Calculated properties

r2SCAN gives MgGeO3 (Pnma) (on the lattice of MgSiO3) a G_VRH of 171.6 GPa, an isotropic Young's modulus in the Voigt–Reuss–Hill (VRH) scheme of 442.8 GPa, a Hill-averaged Poisson ratio of 0.291, a vL (polycrystal) of 9.897 km s⁻¹ and an isotropic aggregate VS of 5.376 km s⁻¹. As measured, unstrained MgGeO3 (ilmenite structure, R-3) has a longitudinal speed of sound of 7.97 km/s (polycrystal) and a transverse speed of sound of 4.21 km/s (polycrystal).

MACE-MPA-0 (machine-learned potential) gives Sc3AsS3 (#8) a mean atomic volume of 29 Å3/atom.

SevenNet-l3i5 (machine-learned potential) predicts that Zr3Mo5 (#229) has a G_VRH of 27.53 GPa, an isotropic Young's modulus in the Voigt–Reuss–Hill (VRH) scheme of 78.59 GPa, a C11 of 224.9 GPa, a C12 of 158.2 GPa, a C44 of 24.22 GPa and a Hill-averaged Poisson ratio of 0.427.

r2SCAN predicts that HfZr2TiN4 (Pmmm) has a density of states within about 0.4 eV of the Fermi energy of 0.349 states/eV per atom.

PBEsol gives Fe4CoGa5 (P4/mmm) (+1% biaxial strain in the (001) plane) a magnetization M of 0.2 μ_B/atom.

PET-OMat-S (machine-learned potential) gives MnTe (#136) (remark: not the ground state) a mean atomic volume of 34 Å3/atom. Experiment gives MnTe (P63/mmc) a volume of 24.89 Å³/atom (diffraction).

r2SCAN gives Pd5ZnBi (#123) (biaxially strained by +1% in the (001) plane) a cell parameter a of 3.986 angstrom, a c lattice constant of 7.590 angstrom, a crystal density of 11.10 g/cm³, a mean NN distance of 2.737 angstrom, a shortest Zn–X distance (X in the first shell) of 2.731 angstrom and a largest Zn–ligand distance in the first coordination shell of 2.819 angstrom.

LDA gives NbS (#109) a density of states within about 0.2 eV of the Fermi energy of 0.578 states/eV per atom and a ⟨vF⟩ of 4.522 10⁵ m/s.